First-principles data

r2SCAN run on BiHfLiO6Ti (space group F-43m, no. 216), pressurized to 6 GPa finished: lattice parameter a = 7.839 Å, mass per unit volume = 7.422 g cm⁻³, average nearest-neighbour interatomic distance = 2.092 Å, shortest Hf nearest-neighbour distance = 2.010 Å, longest Hf bond length in the first coordination shell = 2.010 Å, ΔV/V = -2.913 %
LDA run on FeCo3Si4 (space group R3) finished: near-Fermi-level density of states (DOS, window half-width ≈ 0.2 eV) = 0.741 states/eV per atom, spin polarisation of the electronic states near the Fermi level = -14.08 %, largest single-site spin moment (m_max) = 0.145 μ_B
PBEsol run on AlGa3In2P6 (space group P3m1, no. 156) finished: cell volume per atom = 21.9 Å3/atom
r2SCAN run on Cu3PTe4 (space group I-42m, no. 121), +2% biaxial strain parallel to (100) finished: near-Fermi-level density of states (DOS, window half-width ≈ 0.2 eV) = 0.171 states/eV per atom, strain energy per atom = 4.342 meV per atom, average in-plane stress (σ_xx + σ_yy)/2 (tensile > 0) = 1.367 GPa
rigid-ion Morse (force field) run on Ba2O6SnTi (space group Fm-3m, no. 225), -2% [110] uniaxial strain finished: cell volume per atom = 13.3 Å3/atom
PBEsol run on GaMn3N (space group Pm-3m, no. 221) finished: cell volume per atom = 10.3 Å3/atom; vs lab value: volume 11.85 Å³/atom (diffraction)
GFN1-xTB (tight binding) run on ordered Ge0.1Si0.9 (space group I-4m2, no. 119) finished: directionally averaged hole effective mass (harmonic mean) = 0.287 m_e
r2SCAN+D3(BJ) run on GaS (space group P63/mmc), started as NiAs type (remark: doubtful) finished: ΔE (vs. P-6m2 phase) = 369.2 meV per atom
PBEsol run on N8O6ScSi6Y3 (space group Cm, no. 8), -0.5% [100] uniaxial strain finished: longest Y bond length in the first coordination shell = 2.925 Å, strain averaged over the two transverse directions = 0.114 %
PBEsol run on Cu3Ir (space group Cmmm, no. 65) finished: cell volume per atom = 12.2 Å3/atom
HSE06@PBE run on cubic SZn, +0.5% biaxial strain parallel to (001) finished: computed E_g^dir = 3.365 eV; vs lab value: unstrained SZn (sphalerite, F-43m): band gap 3.6 eV (at Γ)
r2SCAN run on Co3Ge2SiTa3 (space group P-6, no. 174) finished: E_form = -0.37 eV atom⁻¹
PBEsol run on GeO4Zr (space group Cmmm, no. 65) finished: lowest optical-branch frequency at the BZ center (negative for an imaginary mode) = 122.7 cm⁻¹, mean high-frequency relative permittivity = 4.936, static refractive index n(0) averaged over directions = 2.222
HSE06@PBE run on ordered Hg0.5Zn0.5Cl2, 2D sheet, uniaxial strain of +3% in the sheet plane, transverse to the shortest primitive vector finished: computed band gap = 3.93 eV
optB88-vdW run on ε-InSe (space group P-6m2) finished: E_form = -0.53 eV atom⁻¹; vs lab value: InSe (rhombohedral, R3m): formation enthalpy -0.6115 eV/atom (298 K)
PBE run on Al2Co8NbW (space group P3m1, no. 156) finished: near-Fermi-level density of states (DOS, window half-width ≈ 0.4 eV) = 1.206 states/eV per atom, spin polarisation of the electronic states near the Fermi level = -11.40 %, largest single-site spin moment (m_max) = 0.483 μ_B